First-principles data

CrB-type ThPt by r2SCAN, harmonic → lowest optical phonon at Γ (negative if imaginary) by r2SCAN 61 cm⁻¹, highest phonon at Γ without the LO shift by r2SCAN 119 cm⁻¹, lowest phonon among the waves that double the cell (negative if imaginary) by r2SCAN 26 cm⁻¹, most imaginary phonon (negative, or 0 if there is none) by r2SCAN 0 cm⁻¹, top of the phonon spectrum by r2SCAN 136 cm⁻¹, mean phonon frequency by r2SCAN 86 cm⁻¹
Mn₂Pd₃CuIn₂ [R3m] by r2SCAN, harmonic → lowest optical phonon at Γ (negative if imaginary) by r2SCAN 59 cm⁻¹, highest phonon at Γ without the LO shift by r2SCAN 189 cm⁻¹, lowest phonon among the waves that double the cell (negative if imaginary) by r2SCAN 36 cm⁻¹, most imaginary phonon (negative, or 0 if there is none) by r2SCAN 0 cm⁻¹, top of the phonon spectrum by r2SCAN 202 cm⁻¹, mean phonon frequency by r2SCAN 131 cm⁻¹
magnesium tetraboride [Pnma] by r2SCAN, harmonic → lowest optical phonon at Γ (negative if imaginary) by r2SCAN 92 cm⁻¹, highest phonon at Γ without the LO shift by r2SCAN 1130 cm⁻¹, lowest phonon among the waves that double the cell (negative if imaginary) by r2SCAN 92 cm⁻¹, most imaginary phonon (negative, or 0 if there is none) by r2SCAN 0 cm⁻¹, top of the phonon spectrum by r2SCAN 1135 cm⁻¹, mean phonon frequency by r2SCAN 593 cm⁻¹
Cd₃BeTe₄ [I4̄2m] by r2SCAN+rVV10, harmonic → lowest optical phonon at Γ (negative if imaginary) by r2SCAN 40 cm⁻¹, highest phonon at Γ without the LO shift by r2SCAN 420 cm⁻¹, lowest phonon among the waves that double the cell (negative if imaginary) by r2SCAN 31 cm⁻¹, most imaginary phonon (negative, or 0 if there is none) by r2SCAN 0 cm⁻¹, top of the phonon spectrum by r2SCAN 430 cm⁻¹, mean phonon frequency by r2SCAN 142 cm⁻¹
HfVSi [P4/nmm] by r2SCAN, harmonic → lowest optical phonon at Γ (negative if imaginary) by r2SCAN 116 cm⁻¹, highest phonon at Γ without the LO shift by r2SCAN 395 cm⁻¹, lowest phonon among the waves that double the cell (negative if imaginary) by r2SCAN 79 cm⁻¹, most imaginary phonon (negative, or 0 if there is none) by r2SCAN 0 cm⁻¹, top of the phonon spectrum by r2SCAN 396 cm⁻¹, mean phonon frequency by r2SCAN 245 cm⁻¹
NaSnF₅ [C2/c] by r2SCAN, harmonic → lowest optical phonon at Γ (negative if imaginary) by r2SCAN 23 cm⁻¹, highest phonon at Γ without the LO shift by r2SCAN 631 cm⁻¹, lowest phonon among the waves that double the cell (negative if imaginary) by r2SCAN -14 cm⁻¹, top of the phonon spectrum by r2SCAN 678 cm⁻¹
Cd4ZnS5 [I-4] by r2SCAN+rVV10, harmonic → lowest optical phonon at Γ (negative if imaginary) by r2SCAN 59 cm⁻¹, highest phonon at Γ without the LO shift by r2SCAN 307 cm⁻¹, lowest phonon among the waves that double the cell (negative if imaginary) by r2SCAN 40 cm⁻¹, most imaginary phonon (negative, or 0 if there is none) by r2SCAN 0 cm⁻¹, top of the phonon spectrum by r2SCAN 318 cm⁻¹, mean phonon frequency by r2SCAN 183 cm⁻¹
Sr3Ga2O6 [I4/mmm] by r2SCAN, harmonic → lowest optical phonon at Γ (negative if imaginary) by r2SCAN 86 cm⁻¹, highest phonon at Γ without the LO shift by r2SCAN 651 cm⁻¹, lowest phonon among the waves that double the cell (negative if imaginary) by r2SCAN 52 cm⁻¹, most imaginary phonon (negative, or 0 if there is none) by r2SCAN 0 cm⁻¹, top of the phonon spectrum by r2SCAN 696 cm⁻¹, mean phonon frequency by r2SCAN 290 cm⁻¹
forsterite (magnesium orthosilicate) by r2SCAN, harmonic → lowest optical phonon at Γ (negative if imaginary) by r2SCAN 103 cm⁻¹, highest phonon at Γ without the LO shift by r2SCAN 986 cm⁻¹, lowest phonon among the waves that double the cell (negative if imaginary) by r2SCAN 71 cm⁻¹, most imaginary phonon (negative, or 0 if there is none) by r2SCAN 0 cm⁻¹, top of the phonon spectrum by r2SCAN 1076 cm⁻¹, mean phonon frequency by r2SCAN 469 cm⁻¹ [expt.: highest zone-centre phonon = 987 cm⁻¹ (single crystal, infrared reflectivity)]
Ba₈P₅H [I4̄], element: H by r2SCAN+rVV10, harmonic → lowest optical phonon at Γ (negative if imaginary) by r2SCAN 31 cm⁻¹, highest phonon at Γ without the LO shift by r2SCAN 392 cm⁻¹, lowest phonon among the waves that double the cell (negative if imaginary) by r2SCAN 32 cm⁻¹, most imaginary phonon (negative, or 0 if there is none) by r2SCAN 0 cm⁻¹, top of the phonon spectrum by r2SCAN 434 cm⁻¹, mean phonon frequency by r2SCAN 134 cm⁻¹
TaAu₄ [I4/mmm] by r2SCAN, harmonic → lowest optical phonon at Γ (negative if imaginary) by r2SCAN 45 cm⁻¹, highest phonon at Γ without the LO shift by r2SCAN 168 cm⁻¹, lowest phonon among the waves that double the cell (negative if imaginary) by r2SCAN 22 cm⁻¹, most imaginary phonon (negative, or 0 if there is none) by r2SCAN 0 cm⁻¹, top of the phonon spectrum by r2SCAN 168 cm⁻¹, mean phonon frequency by r2SCAN 97 cm⁻¹
CaZn₂N₂ [P3̄m1] by r2SCAN, harmonic → lowest optical phonon at Γ (negative if imaginary) by r2SCAN 154 cm⁻¹, highest phonon at Γ without the LO shift by r2SCAN 463 cm⁻¹, lowest phonon among the waves that double the cell (negative if imaginary) by r2SCAN 93 cm⁻¹, most imaginary phonon (negative, or 0 if there is none) by r2SCAN 0 cm⁻¹, top of the phonon spectrum by r2SCAN 573 cm⁻¹, mean phonon frequency by r2SCAN 290 cm⁻¹